Simulation summary

Q: What does a learned potential, on a structure that the potential relaxed and DFT didn't give for AlB3C3 (Pnma)?
A: The volume by a learned potential, on a structure that it relaxed and DFT didn't is 9.24 Å³ per atom, the formation energy by a learned potential, on a structure that it relaxed and DFT didn't is -0.037 eV per atom and the energy above rivals by a learned potential, on a structure that it relaxed and DFT didn't is 112 meV per atom.

Task: estimate the a learned potential, on a structure that the potential relaxed and DFT didn't result for AgFeO2 (Pna21).
Answer: volume by a learned potential, on a structure that it relaxed and DFT didn't 13.82 Å³ per atom, formation energy by a learned potential, on a structure that it relaxed and DFT didn't -1.064 eV per atom and energy above rivals by a learned potential, on a structure that it relaxed and DFT didn't 96 meV per atom
As measured, AgFeO2 (R-3m) has a volume of 12.39 Å³/atom (diffraction).

Task: estimate the a learned potential, on a structure that the potential relaxed and DFT didn't result for AsLi$_{5}$O (P2$_{1}$/m).
Answer: volume by a learned potential, on a structure that it relaxed and DFT didn't 12.11 Å³ per atom, formation energy by a learned potential, on a structure that it relaxed and DFT didn't -1.337 eV per atom and energy above rivals by a learned potential, on a structure that it relaxed and DFT didn't 33 meV per atom

Q: What does a learned potential, on a structure that the potential relaxed and DFT didn't give for zinc arsenide (Zn$_{3}$As$_{2}$) (Aea2)?
A: The volume by a learned potential, on a structure that it relaxed and DFT didn't is 20.51 Å³ per atom, the formation energy by a learned potential, on a structure that it relaxed and DFT didn't is -0.212 eV per atom and the energy above rivals by a learned potential, on a structure that it relaxed and DFT didn't is 8 meV per atom.
Experimentally, Zn3As2 (Pn-3m) has a volume of 19.61 Å³/atom (diffraction). Experimentally, Zn3As2 (phase not stated) has a formation enthalpy of -32.2 kcal/mol (298 K).

Task: estimate the a learned potential, on a structure that the potential relaxed and DFT didn't result for Cs2SrBi2O7 (C2).
Answer: volume by a learned potential, on a structure that it relaxed and DFT didn't 20.78 Å³ per atom, formation energy by a learned potential, on a structure that it relaxed and DFT didn't -1.487 eV per atom and energy above rivals by a learned potential, on a structure that it relaxed and DFT didn't 102 meV per atom

Q: What does a learned potential, on a structure that the potential relaxed and DFT didn't give for Fe$_{2}$Ni$_{3}$Si (P6$_{3}$/mmc)?
A: The volume by a learned potential, on a structure that it relaxed and DFT didn't is 11.40 Å³ per atom, the formation energy by a learned potential, on a structure that it relaxed and DFT didn't is -0.200 eV per atom and the energy above rivals by a learned potential, on a structure that it relaxed and DFT didn't is 104 meV per atom.

Q: What does a learned potential, on a structure that the potential relaxed and DFT didn't give for Cr$_{2}$Ge$_{3}$Sn$_{2}$Ti$_{4}$ (Ibam)?
A: The volume by a learned potential, on a structure that it relaxed and DFT didn't is 16.10 Å³ per atom, the formation energy by a learned potential, on a structure that it relaxed and DFT didn't is -0.373 eV per atom and the energy above rivals by a learned potential, on a structure that it relaxed and DFT didn't is 68 meV per atom.

Q: What does a learned potential, on a structure that the potential relaxed and DFT didn't give for CaMoC2 (I-42d)?
A: The volume by a learned potential, on a structure that it relaxed and DFT didn't is 16.07 Å³ per atom, the formation energy by a learned potential, on a structure that it relaxed and DFT didn't is 0.326 eV per atom and the energy above rivals by a learned potential, on a structure that it relaxed and DFT didn't is 528 meV per atom.